Computed values

## MnCo7 [Im-3m, No. 229]
MEAM (force field) results
cell volume per atom: 11 Å³ per atom

## Cr3Ir [Pm-3n], +1.5% biaxial strain in the (001) plane
PBEsol results
cell volume per atom: 12 Å³ per atom
lab value: unstrained Cr3Ir (Pm-3n): volume = 12.85 Å³/atom (diffraction)

## ReB3 (rhenium triboride) [R-3m, No. 166]
r2SCAN results
unit-cell parameter a: 5.176 Å
unit-cell parameter c: 9.414 Å
density: 9.974 g/cc
mean nearest-neighbour distance: 1.834 Å
min. B–1NN distance: 1.701 Å
maximum first-shell bond length around boron: 1.773 Å

## SnSeTe, sheet, +2% biaxial strain in its plane
LDA results
vacuum work function: 5.5 eV

## Al4NSb3 [Cm, No. 8]
BLYP results
E_form: -0.4 eV atom⁻¹

## ZrS [P4/nmm], +2% uniaxial strain along [100]
r2SCAN results
cell volume per atom: 18 Å³ per atom
lab value: unstrained ZrS (P4/nmm): volume = 19.88 Å³/atom (diffraction)

## Rb2LiNiF6 [Fm-3m, No. 225], no spin
LDA results
DOS within ~0.4 eV of E_F: 0.501 states/eV per atom
total energy relative to the FM-initialised calculation: 161.2 meV per Ni atom

## MnB [Cmcm], +1% biaxial strain in the (001) plane
PBEsol results
maximum first-shell bond length around boron: 1.798 Å
out-of-plane strain ε_⊥ for the (001) orientation: -0.695 %

## LiLa2AgO2Te2 [P-4m2, No. 115]
MACE-MPA-0 (machine-learned potential) results
minimum optical phonon frequency ω_min at the Γ point (imaginary modes negative): 49.40 cm-1

## monoclinic scandium oxide fluoride [P2_1/c, No. 14], +2% biaxial strain in the (001) plane, other dimensions held
PBEsol results
elastic strain energy: 9.610 meV/atom
avg. in-plane stress (+ = tension): 6.659 GPa

## Mg4SnTe4Se [Cm, No. 8]
HSE06 results
unit-cell parameter a: 23.49 Å
lattice parameter b: 4.472 Å
unit-cell parameter c: 6.572 Å
density: 3.942 g/cc
mean nearest-neighbour distance: 2.729 Å
conventional unit cell angle β: 100.7 deg

## CrNi5 [P4/mmm, No. 123]
r2SCAN results
remark: doubtful
E_form: 0.1 eV atom⁻¹

## InCdGaF6 [P312]
PET-MAD-S 1.6 (machine-learned potential) results
cell volume per atom: 17 Å³ per atom

## rock-salt strontium monoxide [Fm-3m, No. 225]
sX-LDA results
calculated band-gap energy: 4.4 eV
lab value: band gap = 5.7 eV

## SrPtF6 [Fm-3m, No. 225], +4.5% biaxial strain in the (001) plane
PBEsol results
remark: doubtful
electron effective mass: 1.74 mₑ

## HfSn2TiS8 [C2/m, No. 12]
PET-MAD-S 1.6 (machine-learned potential) results
cell volume per atom: 23 Å³ per atom

## Mg4ZnSeTe4 [Cm, No. 8], +1.5% biaxial strain in the (001) plane
PBEsol results
electron effective mass: 0.15 mₑ

## Hf3NbO8 [P-4m2], -1.5% biaxial strain in the (001) plane
PET-OMat-S (machine-learned potential) results
elastic strain energy: 8.702 meV/atom
avg. in-plane stress (+ = tension): -8.513 GPa

## Ba3NiO4 [R-3c, No. 167], -0.5% biaxial strain in the (0001) plane
PBEsol results
cell volume per atom: 18 Å³ per atom

## 33R-carborundum, +1.2% biaxial strain in the (10-10) plane
Vashishta (force field) results
cell volume per atom: 10 Å³ per atom
lab value: unstrained SiC (P3m1): volume = 10.34 Å³/atom (diffraction)

## LaPd4Al3 [R-3m, No. 166]
r2SCAN results
cell volume per atom: 18 Å³ per atom

## urea phase IV (CH4N2O), at 2 GPa
HSE06+D3(BJ) results
remark: without LO-TO splitting
highest optical phonon frequency at Γ: 3652 cm-1

## Y3RuTl3Ge2 [P-62m]
PET-MAD-S 1.6 (machine-learned potential) results
remark: without LO-TO splitting
highest optical phonon frequency at Γ: 189 cm-1

## ZnAl2SnN4 [Cm, No. 8]
PBEsol results
highest Γ-point phonon frequency of the simulation cell: 696.1 cm-1
energy relative to the Pm ordering with 46% unlike pairs: -23.31 meV/atom

## CuMnCl3I [P1]
LDA results
remark: doubtful: it includes the strain energy of another functional's geometry
E_form: -0.7 eV atom⁻¹

## Pt10PbGe [Pmmm, No. 47]
LDA results
DOS within ~0.4 eV of E_F: 0.843 states/eV per atom

## CoIrPt4Al8 [C2/m], -2.4% biaxial strain in the (010) plane, other dimensions held
PBEsol results
DOS within ~0.4 eV of E_F: 0.185 states/eV per atom
elastic strain energy: 23.38 meV/atom
avg. in-plane stress (+ = tension): -11.22 GPa

## VBBiO [P4/nmm]
r2SCAN results
magnetization M: 0.5 Bohr magnetons per atom

## Lu2GeBr2 [P-3m1, No. 164]
LDA (VWN) results
calculated band-gap energy: 0.0 eV

## Hf4CN [Cmmm, No. 65]
r2SCAN results
DOS within ~0.2 eV of E_F: 0.407 states/eV per atom

## Mn4OsGa [C2/m, No. 12]
PBEsol results
remark: doubtful
DOS within ~0.2 eV of E_F: 0.908 states/eV per atom
spin polarisation in the vicinity of the Fermi level: 7.49 %
max. atomic spin moment m_s: 2.219 μ_B

## LiCN [Pnma]
PBEsol results
arithmetic mean of the Voigt and Reuss shear moduli: 3.91 GPa
Hill Young's modulus E_H: 10.10 GPa
aggregate shear-wave velocity V_S: 1.930 km/s
elastic Debye temperature θ_D: 247.5 K